When hexagonal SrPd2Al in P63/mmc, #194 is calculated with AM05, the volume per atom is 22 Å³ per atom.
When 4H-SnS2 in P63mc (+1.5% biaxial strain in the (0001) plane) is calculated with rev-vdW-DF2, the volume per atom is 23 Å³ per atom.
When fluorite-type strontium chloride in Fm-3m, #225 (-3% biaxial strain in the (001) plane) is calculated with DFT (PBEsol), the volume per atom is 26 Å³ per atom. As measured, unstrained SrCl2 (Fm-3m) has a volume of 28.30 Å³/atom (diffraction).
When hexagonal MgAgSn in P63/mmc, #194 is calculated with SOGGA, the volume per atom is 21 Å³ per atom.
We ran DFT-LDA on rhombohedral RbAgF2 in R-3m, #166 and found that its volume per atom is 22 Å³ per atom.
We ran HSE06 hybrid DFT on rhombohedral Ag5Mg in R32, #155 and found that its volume per atom is 18 Å³ per atom.
We ran DFT (PBEsol) on rhombohedral Pb2ZrHfO6 in R3m, #160 and found that its volume per atom is 14 Å³ per atom.
We ran PET-OMAD-S (machine-learned potential) on chalcopyrite ZnGeSb2 in I-42d, #122 (+3% biaxial strain in the (001) plane) and found that its volume per atom is 29 Å³ per atom.
When Cd3Zn2Se2S2Te in Imm2 is calculated with r2SCAN meta-GGA, the volume per atom is 26 Å³ per atom.
We ran PET-OMAD-S (machine-learned potential) on cubic MgS2 in Pa-3, #205 and found that its volume per atom is 19 Å³ per atom.
We ran HSE03 on MgMnCo2 in P4/mmm (remark: doubtful: it relaxed to a cell whose proportions differ from the given one's by over 8%) and found that its volume per atom is 15 Å³ per atom.
When tetragonal HfRh2Ga in I4/mmm, #139 is calculated with mBEEF, the volume per atom is 15 Å³ per atom.
We ran DFT (PBEsol) on rhombohedral Cd7S5Te2 in R3m, #160 and found that its volume per atom is 27 Å³ per atom.
We ran Stillinger-Weber (force field) on CdHg2Zn2S5 in Imm2 and found that its volume per atom is 23 Å³ per atom.
When monoclinic Ca2Sn3As in Cm, #8 is calculated with HISS, the volume per atom is 27 Å³ per atom.
When tetragonal CdZn2S3 in I-4m2, #119 (+2.25% biaxial strain in the (001) plane) is calculated with DFT (PBEsol), the volume per atom is 21 Å³ per atom.
We ran SevenNet-0 (machine-learned potential) on trigonal Li2SrO2 in P-3m1, #164 and found that its volume per atom is 12 Å³ per atom.
We ran MS0 on IrRu2 in I4/mmm and found that its volume per atom is 14 Å³ per atom.
We ran TM on trigonal CsKLiInCl6 in P3m1, #156 and found that its volume per atom is 27 Å³ per atom.
When LaCuSeTe in R-3m is calculated with HSE06 hybrid DFT, the volume per atom is 28 Å³ per atom.
We ran B3PW91 on BaSiN2 in I-42d and found that its volume per atom is 14 Å³ per atom. As measured, BaSiN2 (Cmce) has a volume of 15.09 Å³/atom (150 K, diffraction).
When tetragonal cesium strontium chloride (CsSrCl3) in P4/mbm, #127 is calculated with ωB97X, the volume per atom is 35 Å³ per atom.
We ran PET-OMAD-S (machine-learned potential) on monoclinic InGaV2O8 in C2/m, #12 and found that its volume per atom is 13 Å³ per atom.
We ran r2SCAN meta-GGA on monoclinic PbSi4GeC4 in Cm, #8 and found that its volume per atom is 13 Å³ per atom.